DFT results

Formula; Space group; System; Functional; Remark; Result; experiment
SrMg2Ir4Si4; #121; under 5 GPa; r²SCAN; -; near-Fermi-level density of states (DOS, window half-width ≈ 0.4 eV) 0.357 states/eV per atom; -
WP2; C2/m; -; GGA-PBEsol; -; volume per atom 14.4 Å^3/atom; volume 14.60 Å³/atom (diffraction)
Ca3TiAl2O9; #164; -; optB88-vdW; -; near-Fermi-level density of states (DOS, window half-width ≈ 0.4 eV) 0.464 states/eV per atom; -
Hf2TiMoO8; #12; -; PET-OMat-S (machine-learned potential); -; volume per atom 12.0 Å^3/atom; -
B1 cadmium oxide; -; (110) plane strained biaxially by +2%; r²SCAN; -; volume per atom 13.3 Å^3/atom; unstrained CdO (Fm-3m): volume 12.95 Å³/atom (diffraction)
TiPt5P; #123; (001) plane strained biaxially by +1%; GGA-PBEsol; -; volume per atom 15.1 Å^3/atom; -
NiRu6Al; #123; -; MACE-MPA-0 (machine-learned potential); without LO-TO splitting; highest Γ-point phonon frequency 259 cm-1; -
Ta3Mn2Ag; P4/mmm; -; r²SCAN; -; "elastic stiffness coefficient c33 263.3 GPa; elastic stiffness coefficient c44 93.55 GPa; Poisson's ratio (Hill) 0.321; longitudinal sound velocity vl (polycrystalline) 4.790 km s⁻¹; polycrystalline transverse sound velocity 2.458 km s⁻¹; elastic Debye temperature θD 329.9 K"; -
Fe4CoNi3; P4mm; -; MEAM (force field); -; "arithmetic mean of the Voigt and Reuss shear moduli 58.99 GPa; VRH-averaged elastic modulus E 159.7 GPa; elastic stiffness coefficient c11 318.2 GPa; elastic stiffness coefficient c12 84.26 GPa; elastic stiffness coefficient c13 146.1 GPa; elastic stiffness coefficient c33 244.2 GPa"; -
Nb5Se4; #87; [001]–[100] shear strain: +2.25%; HSE; -; calculated Eg 0.00 eV; unstrained Nb5Se4 (I4/m): band gap 0 eV (a metal, no gap)
MgZr2Pt9; #123; +2% equibiaxial strain in (110), other strain components zero; r2SCAN+D3(BJ)+SOC; -; near-Fermi-level density of states (DOS, window half-width ≈ 0.4 eV) 0.553 states/eV per atom; -
TaPd7; #139; (110) plane strained biaxially by +1.5%; GGA-PBEsol; -; "near-Fermi-level density of states (DOS, window half-width ≈ 0.2 eV) 0.485 states/eV per atom; elastic strain energy 7.395 meV per atom; mean in-plane stress σ∥ (positive = tensile) 5.454 GPa"; -
Ba3CdO4; Cmmm; on the lattice of Ba3SrO4; HSE; -; calculated Eg 2.57 eV; -
Ir2Si; #139; in the unit cell of Pt2Si; MACE-MPA-0 (machine-learned potential); doubtful; "arithmetic mean of the Voigt and Reuss shear moduli 91.52 GPa; VRH-averaged elastic modulus E 238.6 GPa; elastic stiffness coefficient c11 405.1 GPa; elastic stiffness coefficient c12 101.1 GPa; elastic stiffness coefficient c44 64.35 GPa; Poisson's ratio (Hill) 0.303"; -
CuGa2Te4; #111; -; rMGGAC; -; "spectral reflectance at 589 nm 17.67 %; real refractive index (589 nm) 2.413; k at 589 nm 0.275; real refractive index (193 nm) 1.879; k at 193 nm 2.154"; -
ordered Sr0.5Ca0.5SO4; #148; uniaxially strained by +1.6% along [0001], zero transverse strain; MVS; -; calculated Eg 7.33 eV; -
CrNi2Al3; #123; (001) plane strained biaxially by -1%; r²SCAN; not the ground state; volume per atom 12.4 Å^3/atom; -
Ca2RhO4; #139; -; WC; -; magnetic moment 0.15 μB/atom; -
CoMn; P3m1; +2.4% biaxial strain in the (10-10) plane; GGA-PBEsol; -; volume per atom 10.5 Å^3/atom; -
In5Ga3Se8; Pm; on the lattice of In5Ga3S8; HSE; -; calculated Eg 1.03 eV; -
C14H10N2; #14; -; rev-vdW-DF2; -; calculated Eg 2.53 eV; -
KTP-type RbTiPO5; -; -; GGA-PBEsol; -; volume per atom 13.9 Å^3/atom; volume 13.91 Å³/atom (293 K, diffraction)
LiBa2CuSb2; P-6m2; -; HSE; -; volume per atom 30.4 Å^3/atom; -
BaPtZn3; Pm-3m; -; HSE; -; K0 66 GPa; -
V5CrRu4; #123; -; MACE-MPA-0 (machine-learned potential); -; "elastic stiffness coefficient c44 91.22 GPa; Poisson's ratio (Hill) 0.346; longitudinal sound velocity vl (polycrystalline) 6.262 km s⁻¹; polycrystalline transverse sound velocity 3.040 km s⁻¹; elastic Debye temperature θD 428.3 K"; -
RbAlP; #12; +0.8% uniaxial deformation along [010]; r²SCAN; -; conduction-band effective mass 0.48 m_e; -
Mg2MnIBr5; #8; alternating spin-up and spin-down (010) planes; vdW-DF2; doubtful: it includes the strain energy of another functional's geometry; energy referenced to the solution from a ferromagnetic initial guess -3.88 meV per Mn atom; -
ordered GaTe0.125Se0.5S0.375; #156; -2.4% equibiaxial strain in (0001), other strain components zero; r2SCAN+D3(BJ); -; "elastic strain energy 12.77 meV per atom; mean in-plane stress σ∥ (positive = tensile) -3.572 GPa"; -
YHfNO2; #24; under 5 GPa; PET-OMat-S+D3(BJ) (machine-learned potential); -; volume per atom 12.7 Å^3/atom; -
Cd2SnZn2Te5; #8; ordering with Cm symmetry, 53% of pairs unlike; PET-MAD-S 1.6 (machine-learned potential); -; enthalpy of formation -0.44 eV/atom; -
Fe4Co2PdNi; #99; +2% uniaxial deformation along [110]; GGA-PBEsol; -; magnetic moment 1.93 μB/atom; -
CaAl2As2; #194; in the unit cell of CaTl2As2; optB88-vdW; -; calculated Eg 0.00 eV; -